Ni2Zr4N in Fd-3m / r²SCAN / bulk modulus: 155 GPa
Nb2BS in P6_3/mmc / r²SCAN / volume: 14.2 Å³/atom
PbRb2O3 in Pnma / r²SCAN / shear modulus: 18 GPa / Young's modulus: 48 GPa
CaMoO4 in C2/m / HSE06 / volume: 16.9 Å³/atom [measured: CaMoO4 (I41/a): volume 12.98 Å³/atom (diffraction)]
ZnIrBa2 in R3m / the bands' velocities (r2SCAN, with PBEsol's spin-orbit correction) / plasma energy in r2SCAN: 2.87 eV
chalcopyrite ZnGeAs2 / r2SCAN's bands fitted to HSE06's (with spin-orbit coupling) / band gap of the bands used, in HSE06 with spin-orbit coupling: 0.96 eV
monoclinic Ga2O3 / r²SCAN / calculated Kane energy of the transition across the least direct gap: 2.39 eV
Sc2InTe in R-3m / r²SCAN / bulk modulus: 64 GPa
Ti5C3As2 in R-3m / r²SCAN / magnetic moment: 0.00 μB/atom
CdAg2SiTeSe3 in Cm / HSE06 / birefringence at 248 nm on HSE06's bands: 0.429 / refractive index at 248 nm on HSE06's bands: 2.81
Mg4Se3S in Pmm2 / DD-r2SCANH with spin-orbit coupling / excess of the least direct gap over the band gap by DD-r2SCANH: 0.00 eV
Be2Mo2Ta in P4/mbm, wavelength: 633, thickness: 10 / r²SCAN / yellowness b*: 0.0 / chroma C*: 0.0 / share of sunlight that a flat surface absorbs: 45 % / transmittance of daylight through a film 10 nm thick: 19 % / width of the hyperbolic range of photon energy: 0.00 eV / contrast of the reflectance between polarisations at 633 nm: 5 points
Ru2CaGe2 in I4/mmm / Meep, on r2SCAN / wire-grid extinction ratio at 365 nm: 24.4 dB / wire-grid transmittance at 365 nm: 65 %
CrVNb in Imma, (101)-oriented surface / r²SCAN / surface energy: 2.90 J/m2
Cd2HgMgSe4 in I-42m, temperature: 300 / Boltzmann equation in PBEsol / mean lattice thermal conductivity at 300 K by the Boltzmann equation in PBEsol: 1.83 W/(m K) / lattice thermal conductivity in its worst direction at 300 K by the Boltzmann equation in PBEsol: 1.76 W/(m K) / ratio of the best direction's lattice thermal conductivity to the worst's at 300 K by the Boltzmann equation in PBEsol: 1.07 / mean width of the phonons, as a share of their frequency, at 300 K by the Boltzmann equation in PBEsol: 3.30 % / share of the lattice thermal conductivity that is tunnelling between modes at 300 K by the Boltzmann equation in PBEsol: 5.09 %
V2U2O11 in P2_1/c / r²SCAN / density: 5.18 g/cm³ / energy above competing phases: 12 meV/atom / cohesive energy: 6.33 eV/atom [measured: V2U2O11 (monoclinic): density 5.6 g/cm³ (experimental density)]
Sb2S in P-3m1 / rev-vdW-DF2 / magnetic moment: 0.00 μB/atom
V3Ta2Ge in P6_3/mmc, (11-22)-oriented surface / r²SCAN / surface energy: 2.55 J/m2
Mn7F16 in R-3 / r2SCAN+U / largest atomic moment: 4.16 μB / magnetisation: 0.00 T / lead of parallel spins over the best other order: -3 meV per magnetic atom
SnCdAg2Te3Se in Cm / r2SCAN+rVV10 / formation energy: -0.26 eV/atom
Al2PdSr2 in C2/c / r2SCAN with the coupling to phonons / Sommerfeld coefficient γ in r2SCAN, with any correction for spin-orbit coupling: 8.13 mJ/(mol K²)
beta-GaAgO2, temperature: 300, bands: hse06, carriers: holes, doping: 19 / strained cells' stresses (r2SCAN) / longitudinal modulus, as AMSET was given it: 134 GPa
Sn4LiTe7 in P-3m1 / r2SCAN+rVV10 / magnetic moment: 0.00 μB/atom
ZrRh2Si in Pnma, (122)-oriented surface / r²SCAN / work function: 4.36 eV
Bi4Ba8O3 in C2 / r2SCAN+rVV10 / bulk modulus: 29 GPa
InGaAsP in R3m / r2SCAN+rVV10 / bulk modulus: 70 GPa
FeVSbO6 in P42nm / r2SCAN+rVV10, calibrated / isomer shift of ¹²¹Sb: 7.80 mm/s
Hf2AlC MAX phase in P63/mmc / r2SCAN, for the best-conducting or the mean polarisation (remark: above a zero of ε1 at 1.95 eV that is too damped to count) / energy of the lowest plasmon for the best-conducting or the mean polarisation: 17.76 eV
Y2O4 in C2/m, temperature: 300 / HSE06 / lattice thermal conductivity in its best direction at 300 K by the Boltzmann equation in HSE06: 17.86 W/(m K) / mean lattice thermal conductivity with one isotope of each element at 300 K by the Boltzmann equation in HSE06: 16.95 W/(m K) / share of the heat-carrying phonons' scattering that is by four-phonon collisions at 300 K by the Boltzmann equation in HSE06: 3.3 % / free path beyond which half of the heat is carried at 300 K by the Boltzmann equation in HSE06: 43.4 nm / lattice thermal conductivity along a at 300 K by the Boltzmann equation in HSE06: 17.56 W/(m K) / lattice thermal conductivity along b at 300 K by the Boltzmann equation in HSE06: 17.84 W/(m K)
ZnCd2Hg2Te5 in I-4m2 / r2SCAN+rVV10 / formation energy: -0.37 eV/atom
CaTiGeO5 in C2/c / r²SCAN / lattice thermal conductivity in its best direction at 300 K by the Boltzmann equation in r2SCAN: 3.00 W/(m K)
MoW4O12 in P1 / r2SCAN+U / largest atomic moment: 1.35 μB / magnetisation: 0.00 T / lead of parallel spins over the best other order: -14 meV per magnetic atom